Computed values

Calculations on ordered GeS₀.₂₅Se₀.₇₅ (space group R3̄m) with DFT (r2SCAN) yield a calculated band gap of 0.0 eV. Experiment gives GeS0.25Se0.75 (alloy, Pnma) a band gap of 1.27 eV (nanostructure, diffuse reflectance).
Calculations on SbAs₃N₄O₄ (space group P1) with DFT (LDA) yield a calculated band gap of 2.1 eV.
Calculations on CAS2 (CaAl₂Si₂O₈) (space group P3̄) with hybrid DFT (HSE06) yield a calculated band gap of 6.8 eV.
Calculations on zinc aluminum telluride (ZnAl₂Te₄) (space group P4̄2m) with GW (G₀W₀@HSE06) yield a calculated band gap of 2.6 eV.